First-principles data

- Hf5Si4 in P-31m, V_{Si}^{0} (8-fold site), 54-atom cell: HSE density of states within about 0.4 eV of the Fermi level 0.356 states/eV per atom
- LaGa6 in P4/nbm: rMS-RPBEl density of states within about 0.4 eV of the Fermi level 0.250 states/eV per atom
- CoPt4Ni in P4/mmm: EAM (force field) bulk modulus 244 GPa
- Cu3In in I4/mmm: GGA-PBEsol density of states within about 0.2 eV of the Fermi level 0.285 states/eV per atom, mean Fermi velocity 12.10 10⁵ m/s
- rhombohedral KNbO3 in R3m, Zn_{Nb}, 1 in 7: r²SCAN+D3(BJ)-ATM substitution energy 10.99 eV
- ordered Mg0.5Cd0.5O (010) surface in Pmmn, 4.5 Å film: HSE06+BSE binding energy of the lowest direct exciton 1.204 eV, energy of the lowest bright exciton 2.154 eV
- CrB-type HfAl in Cmcm: PET-OMat-S (machine-learned potential) volume 19.0 Å³ per atom
- Y2IrIn in P4/mmm, (110) surface, 4.9 Å film: HSE calculated band gap 0.00 eV
- Na2Li2ZrSO3 in Cm: GGA-PBEsol volume 13.3 Å³ per atom
- Cs2NaAuF6 in I4/mmm, S substituting for F (6-fold site), 1 in 18: GGA-PBEsol net spin moment of the cell 1 μB, largest spin moment on one atom 0.401 μB
- Fe2RhAu, (100) film, about 8 Å thick ({110} on the underlying tetragonal axes), with Ni for the outermost Au: PBEsol+DMFT largest lasting moment of a d shell in the paramagnet 2.814 μB, largest instantaneous moment of a d shell 2.951 μB
- ordered Sn0.5Ge0.1875Si0.3125 in Pm, In_{Sn} (site 7 of 8), 1 in 16: PET-MAD-S 1.6 (machine-learned potential) substitution energy 0.01 eV
- In4NP3 in Amm2, Ru_{In} (next to 4 P), 1 in 16: PET-OMat-S (machine-learned potential) substitution energy 0.71 eV
- La2PdAgSb4 in P-4m2, Cd substituting for Pd, 1 in 4: r²SCAN lattice constant a 4.425 Å, lattice constant c 10.82 Å, mean distance from the doped site to its 4 nearest neighbours 2.906 Å, change in volume per atom 1.014 %
- Pd2AgTe4 in Fd-3m, Na_{Ag}, 1 in 8: PET-MAD-S 1.6 (machine-learned potential) substitution energy -0.92 eV
- Mo5RuAl2 in P-4m2: r²SCAN density of states within about 0.4 eV of the Fermi level 0.541 states/eV per atom
- La2IrRhB2N2 in P-4m2: r²SCAN density of states within about 0.2 eV of the Fermi level 0.197 states/eV per atom
- ZrSSe in P2/m, V_{S}^{0}, 24-atom cell, from the pure elements: HSE06+D3(BJ) (remark: doubtful: it includes the strain energy of another functional's geometry) formation energy 4.10 eV
- KICl2 in R-3m, Se_{I}, 1 in 7: r²SCAN+D3(BJ)-ATM substitution energy 1.69 eV
- ScTi7Mo2Al6 in C2: HSE volume 16.1 Å³ per atom
- CaP in P-62m, Te_{P} (site 1 of 2), 1 in 18: r²SCAN lattice constant a 7.673 Å, lattice constant c 5.786 Å, mean distance from the doped site to its nearest neighbour 2.746 Å, change in volume per atom 2.027 %
- Sc2NiGa in P4/mmm: r²SCAN lattice constant a 3.223 Å, lattice constant c 6.633 Å, density 5.262 g/cm³, mean distance to the nearest neighbour 2.782 Å, mean distance from Sc to its 14 nearest neighbours 3.006 Å
- CoPdNi3 (11-20) surface in R3m, 6.3 Å film: EAM (force field) surface energy 1.88 J/m²
- ScZr4N4 in I4/m, Y_{Sc}, 1 in 4: HSE03 density of states within about 0.4 eV of the Fermi level 0.307 states/eV per atom
- Zr2Ni2Sn in P42/mnm: r²SCAN lattice constant a 7.065 Å, lattice constant c 6.825 Å [lab value: a = 7.032, c = 6.801 Å (single crystal, single-crystal X-ray diffraction)]
- AgSi2Bi2As in Cc: GGA-PBEsol calculated band gap 0.00 eV
- CaP4 (010) surface in P21/c, 10.3 Å film: GGA-PBEsol ionization potential 4.53 eV
- Ca4Pd2Au in R-3m, (10-11) surface, 12.7 Å film: r²SCAN density of states within about 0.2 eV of the Fermi level 0.488 states/eV per atom
- MgCd2Zn3S6 in Cm, V_{Zn}^{0} (site 1 of 3), 36-atom cell: r²SCAN (remark: doubtful: the moment doesn't fit the electron count, so bands are partly filled on this k-mesh) calculated widest gap near the Fermi level 2.262 eV, calculated gap between filled and empty levels 0.000 eV
- Sc2PdCuAl4 in Amm2, Nb_{Sc} (next to 10 Al and 3 Cu), 1 in 8: vdW-DF3-opt1 density of states within about 0.4 eV of the Fermi level 0.417 states/eV per atom
- ordered In0.25Al0.75As (11-20) surface in P3m1, 8.2 Å film: HLE16 electron affinity 4.41 eV
- PdTl2F6 in P-3m1: GGA-PBEsol (remark: without LO-TO splitting) highest zone-center phonon frequency 561 cm⁻¹